Calculated properties

compound  symmetry  system  theory  average volume per atom [Å³/atom]  experiment
ordered Hg0.5Zn0.5S0.75Se0.25  P3m1  -  Stillinger-Weber (force field)  23.3  -
In3GaP3As  Pmm2  -2.4% biaxial strain in the (001) plane  PET-OMat-S+D3(BJ) (machine-learned potential)  24.2  -
PbZnS2  P-6m2  -  rev-vdW-DF2  27.7  -
MoVAl  I4mm  -  PET-OMat-S (machine-learned potential)  15.0  -
Bi2RuFeO6  R3  (0001)-plane biaxial strain: -1.2%  MACE-MPA-0 (machine-learned potential)  12.9  -
B3 AlAs  -  (110)-plane biaxial strain: -1.5%  DFT (LDA)  21.9  unstrained AlAs (F-43m): volume 22.67 Å³/atom (diffraction)
rock salt SnTe  Fm-3m  -  DFT (LDA)  30.4  volume 31.55 Å³/atom (diffraction)
ordered CuGa0.5Al0.5O2  P2/m  -  DFT-PBE  10.8  -
CuSe2  Pnnm  (001)-plane biaxial strain: -1.6%  PET-MAD-S 1.6 (machine-learned potential)  19.3  unstrained CuSe2 (Pnnm): volume 19.43 Å³/atom (diffraction)
ordered W0.5Mo0.5S2  Pm  (001)-plane biaxial strain: -1%  GFN1-xTB (tight binding)  16.9  -
wurtzite GaP  -  -  DFT-PBEsol  20.1  GaP (F-43m): volume 20.24 Å³/atom (diffraction)
ordered PbHf0.5Ti0.5O3  Fm-3m  (001)-plane biaxial strain: +2.25%  DFT-PBEsol  13.3  -
CoP3  Im-3  -  DFT-PBE  14.4  volume 14.33 Å³/atom (diffraction)
fergusonite YNbO4  -  under uniaxial strain of +0.75% in the [001] direction  DFT-PBEsol  12.1  unstrained YNbO4 (C2/c): volume 12.36 Å³/atom (diffraction)
HfTa2TiSi4  Pmmm  at 10 GPa  DFT-PBEsol  14.7  -
RuPt  P4/mmm  -  DFT-PBEsol  14.1  -
NbCrCSi  Pmm2  -  DFT (LDA)  11.8  -
Nb2GeO6  P-3m1  -  SevenNet-0 (machine-learned potential)  11.1  -
ordered Pd2Ge0.5Si0.5  P-6  (0001)-plane biaxial strain: -1%  PET-OMAD-S (machine-learned potential)  14.3  -
Y2In2AlN5  Imm2  under 3 GPa  DFT-PBE  12.7  -
Ag2CuSn  P3m1  at 8 GPa  DFT-PBEsol  16.4  -
hcp Rb  P63/mmc  -  DFT-PBE  91.2  Rb (Im-3m): volume 88.56 Å³/atom (90 K, diffraction)
anatase TiO2  I41/amd  -  DFT-PBEsol  11.3  volume 11.17 Å³/atom (diffraction)
HfSiN2O  Cm  -  DFT-PBE  14.5  -